TaNbAs2O10 (space group Pm) (on the lattice of TaNbV2O10) was studied in r²SCAN, where its direction-averaged hole mass m_h (harmonic mean) equals 1.766 m0. PbSi3C3Sn (space group P3m1) (+1.5% uniaxial strain along [11-20]) was studied in r²SCAN+rVV10, where its calculated energy band gap equals 0.00 eV. WMoS2Te2 (space group Pm, #6) was studied in PBE+D3(BJ), where its lattice parameter a equals 6.008 Å, its b-axis lattice constant equals 3.277 Å, its unit-cell parameter c equals 13.04 Å, its density equals 7.757 g/cm3, its average distance from each atom to its closest neighbor equals 2.520 Å and its β angle of the conventional unit cell equals 92.19 °. Within r²SCAN, intermetallic Co9Cu5 (space group P3m1, #156) ((0001) plane strained biaxially by -2.4%) is found to have a net magnetic moment μ of 1.12 Bohr magnetons per atom. intermetallic Mg2LiPd3In2 (space group P-4m2, #115) was studied in MACE-MPA-0 (machine-learned potential), where its mean atomic volume equals 17.2 A^3/atom. Within PBE+U, Gd2IrRh4B4 (space group Fmmm) is found to have a maximum site-projected spin moment of 6.950 Bohr magnetons. Within DFT-LDA, a two-dimensional (2D) nanosheet of niobium molybdenum sulfide NbMoS4 is found to have an E_vac − E_F of 6.19 eV. the vanadium tantalum silicide VTaSi4 (space group C2/m, #12) was studied in r²SCAN, where its mean atomic volume equals 13.6 A^3/atom. Within GGA-PBE, intermetallic VMn2Al (space group P4_2/mmc, #131) (remark: doubtful) is found to have a net magnetic moment μ of 0.47 Bohr magnetons per atom. Experimentally, VMn2Al (full Heusler, Fm-3m) has a saturation moment per atom of 0.485 μB (5 K, magnetisation). Within RPBE, TaAg (space group Cmmm) is found to have an E_f of 0.37 eV atom⁻¹. BaSb2Cr2O8 (space group R-3, #148) was studied in PBE+U, where its maximum site-projected spin moment equals 2.940 Bohr magnetons. ordered Hf0.75Zr0.25O2 (space group I-42m, #121) (+2.4% biaxial strain in (100), no Poisson relaxation) was studied in GGA-PBE (remark: doubtful), where its direction-averaged hole mass m_h (harmonic mean) equals 1.637 m0 and its E_strained − E_unstrained equals 12.40 meV per atom.